First-principles data

compound; symmetry; system; functional; remark; result; measured
α-Pt2Si; -; gallium substitutional on platinum (Ga_{Pt}), 3.12% Ga-doped; HSE06; -; density of states within about 0.4 eV of the Fermi level 0.239 states/eV per atom; -
ordered ScTe0.75Se0.25; Pm-3m, cubic; -; rMS-RPBEl; -; density of states within about 0.4 eV of the Fermi level 0.763 states/eV per atom; -
cesium sodium copper phosphide CsNaCuP; P21/m, monoclinic; tin substitutional on phosphorus (Sn_{P}), 1-in-8 replacement; LDA; doubtful: the moment doesn't fit the electron count, so bands are partly filled on this k-mesh; "computed widest gap near the Fermi level 0.385 eV; computed gap between filled and empty levels 0.000 eV"; -
intermetallic ScTiCo2; Fm-3m, cubic; (1 1 0) face, film thickness 6.4 Å; r2SCAN; doubtful; work function 4.05 eV; -
ordered Zr1.5Ti1.5TaSi4; Pm, monoclinic; neutral zirconium monovacancy (V_{Zr}) (site 1 of 3), supercell of 32 atoms; HSE06; -; density of states within about 0.4 eV of the Fermi level 0.325 states/eV per atom; -
potassium sodium iridium chloride K2NaIrCl6; I4/m, tetragonal; iodine substitutional on chlorine (I_{Cl}) (2-fold site), 1-in-18 replacement; r2SCAN; -; "lattice constant a 6.983 Å; lattice constant c 10.55 Å; mean distance from the doped site to its nearest neighbour 2.622 Å; change in volume per atom 2.682 %"; -
zinc iridium fluoride ZnIrF6; R-3, rhombohedral; -; SOGGA; -; "computed widest gap near the Fermi level 1.980 eV; computed gap between filled and empty levels 0.000 eV"; -
CuFeCoSnGe; Pmma, orthorhombic; -; r2SCAN; doubtful; formation energy 0.07 eV/atom; -
zirconium nickel phosphide ZrNi4P2; P42/mnm, tetragonal; (0 0 1) face, film thickness 7.1 Å; HSE06; -; computed band gap 0.00 eV; -
intermetallic TiCoPtCu; Pmmm, orthorhombic; -; r2SCAN; -; "lattice constant a 3.514 Å; lattice constant b 3.742 Å; lattice constant c 3.920 Å"; -
ordered Hf0.5Ti0.5S0.25Se1.75; P3m1, trigonal; neutral antisite sulfur on the selenium sublattice (S_{Se}) (site 5 of 7), supercell of 36 atoms; r2SCAN+D3(BJ); -; density of states within about 0.4 eV of the Fermi level 0.187 states/eV per atom; -
Ti4SiC2S; P-6m2, hexagonal; (11-20) face, film thickness 6.2 Å; HSEsol; -; computed band gap 0.00 eV; -
copper iron sulfide CuFe2S3; Pnma, orthorhombic; -; HSE03; doubtful: it relaxed to a cell whose proportions differ from the given one's by over 8%; density of states within about 0.4 eV of the Fermi level 0.339 states/eV per atom; -
β1-Ni3Si; -; gold substitutional on silicon (Au_{Si}), 25% Au-doped; PBEsol; -; "density of states within about 0.4 eV of the Fermi level 1.090 states/eV per atom; spin polarisation near the Fermi level -11.89 %; net spin moment of the cell 1.351 μB; largest spin moment on one atom 0.122 μB"; -
bcc V; -; substitutional lead dopant (Pb_{V}), 1-in-54 replacement; LDA+SOC; -; density of states within about 0.4 eV of the Fermi level 1.412 states/eV per atom; -
intermetallic ZrAu2Ga; Fm-3m, cubic; (1 1 0) face, film thickness 11.6 Å; r2SCAN; -; computed band gap 0.00 eV; -
titanium tantalum vanadium oxide Ti2TaVO8; Imm2, orthorhombic; -; MACE-MPA-0 (machine-learned potential); -; volume 11.1 Å³/atom; -
CaCu2Zn9; P6/mmm; neutral Cu interstitial, 36-atom cell, from the pure elements; LDA; doubtful: it includes the strain energy of another functional's geometry; formation energy 0.01 eV; -
intermetallic ZrCu2Sn; P63/mmc, hexagonal; tantalum substitutional on zirconium (Ta_{Zr}), 1-in-8 replacement; HSE06; -; substitution energy 2.53 eV; -
lanthanum cerium indium germanide LaCe3In2Ge4; Amm2, orthorhombic; -; PBEsol; -; "density of states within about 0.4 eV of the Fermi level 2.712 states/eV per atom; spin polarisation near the Fermi level 44.45 %; shear modulus (Hill average) 41.60 GPa; Young's modulus (Hill average) 104.2 GPa; highest zone-centre vibration of the computed cell 214.9 cm⁻¹; largest spin moment on one atom 0.555 μB"; -
RbAuSeS2; C2/c, monoclinic; -; r2SCAN; -; computed band gap 1.85 eV; -
H2Ti6O13; C2/m, monoclinic; -; HSE06; -; "lattice constant a 14.76 Å; lattice constant b 3.724 Å; lattice constant c 9.274 Å"; a = 14.67, b = 3.745, c = 9.259 Å (295 K, neutron powder diffraction, on the paper's own axes)
Hf2BN; Cmcm, orthorhombic; (1 0 0) face, film thickness 8.3 Å; r2SCAN+SOC; doubtful; density of states within about 0.2 eV of the Fermi level 0.423 states/eV per atom; -
V2Se3; -; neutral Se vacancy (site 3 of 3) in a sheet, 30-atom cell, V-rich; r2SCAN; -; formation energy 0.34 eV; -